{"compound": "tetragonal Ti2LaBaO6", "space_group": "P4/mmm", "system": "at 10 GPa", "method": "GGA-PBEsol", "average DOS within approximately ±0.2 eV of the Fermi level [states/eV per atom]": 0.243}
{"compound": "tetragonal Pd3ScCd2", "space_group": "P4/mmm", "system": "on the lattice of Mg2ScPd3", "method": "LDA (VWN)", "average DOS within approximately ±0.2 eV of the Fermi level [states/eV per atom]": 0.407}
{"compound": "Cu3AsSe4", "space_group": "I-42m", "method": "GGA-PBEsol", "average DOS within approximately ±0.2 eV of the Fermi level [states/eV per atom]": 0.332}
{"compound": "Nb8Ni", "space_group": "I4/mmm", "method": "GGA-PBEsol", "average DOS within approximately ±0.2 eV of the Fermi level [states/eV per atom]": 0.981}
{"compound": "V2WNb2", "space_group": "R-3m", "method": "LAK", "average DOS within approximately ±0.2 eV of the Fermi level [states/eV per atom]": 1.242}
{"compound": "tetragonal Ti4O5", "space_group": "I4/m", "method": "MN12-L", "average DOS within approximately ±0.2 eV of the Fermi level [states/eV per atom]": 0.410}
{"compound": "L12 Mn3Ge", "system": "+1.6% biaxial strain in the (111) plane, other dimensions held", "experimental value": "unstrained Mn3Ge (Pm-3m): ordered moment 0.87 μB (powder, for Mn, saturation magnetisation per Mn)", "method": "GGA-PBEsol", "average DOS within approximately ±0.2 eV of the Fermi level [states/eV per atom]": 1.196, "average electron speed at the Fermi level [10⁵ m/s]": 1.808, "spin polarization near EF [%]": 55.04, "maximum local spin moment [μB]": 1.720, "ΔE vs. the undeformed cell [meV per atom]": 8.711, "average in-plane stress (σxx + σyy)/2 (tensile > 0) [GPa]": 7.427}
{"compound": "tetragonal Al4FeMn3", "space_group": "P4/mmm", "method": "MGGAC", "average DOS within approximately ±0.2 eV of the Fermi level [states/eV per atom]": 0.675, "spin polarization near EF [%]": -42.05, "maximum local spin moment [μB]": 3.163}
{"compound": "B2 TiCo", "space_group": "Pm-3m", "method": "r2SCAN+SOC", "average DOS within approximately ±0.2 eV of the Fermi level [states/eV per atom]": 0.607, "maximum local spin moment [μB]": 1.374, "max. abs. orbital moment on a single atom [μB]": 0.039}
{"compound": "Mg5NiIn", "space_group": "P4/mmm", "system": "-0.75% biaxial strain in the (001) plane", "method": "N12", "average DOS within approximately ±0.2 eV of the Fermi level [states/eV per atom]": 0.383, "average in-plane stress (σxx + σyy)/2 (tensile > 0) [GPa]": -0.276}
{"compound": "monoclinic MoTaY2CSi2", "space_group": "Cm", "system": "on the lattice of Y2CrMoCSi2", "method": "vdW-DF-cx", "average DOS within approximately ±0.2 eV of the Fermi level [states/eV per atom]": 0.427}
{"compound": "Pt7Cu", "space_group": "Fm-3m", "system": "+2% biaxial strain in the (001) plane", "method": "rMS-RPBEl", "average DOS within approximately ±0.2 eV of the Fermi level [states/eV per atom]": 1.233}
{"compound": "CaPd3Ge", "space_group": "Imma", "system": "on the lattice of BaPd3Ge", "method": "GGA-PBEsol", "average DOS within approximately ±0.2 eV of the Fermi level [states/eV per atom]": 0.421, "isotropic shear modulus μ (Hill approximation) [GPa]": 24.47, "aggregate Young's modulus Y (VRH) [GPa]": 62.60, "Hill-averaged Poisson ratio": 0.279, "longitudinal acoustic velocity (polycrystalline average) [km s⁻¹]": 3.434, "transverse acoustic velocity vT in polycrystalline form [km s⁻¹]": 1.900}
{"compound": "tetragonal Al3CuRu", "space_group": "I4mm", "method": "WC", "average DOS within approximately ±0.2 eV of the Fermi level [states/eV per atom]": 0.259}
{"compound": "orthorhombic Co2Pt3Mo3", "space_group": "Pmm2", "method": "BLYP", "average DOS within approximately ±0.2 eV of the Fermi level [states/eV per atom]": 0.997, "spin polarization near EF [%]": -20.09, "maximum local spin moment [μB]": 1.353}
{"compound": "Ti7GaN2", "space_group": "Fm-3m", "method": "HSE", "average DOS within approximately ±0.2 eV of the Fermi level [states/eV per atom]": 0.857}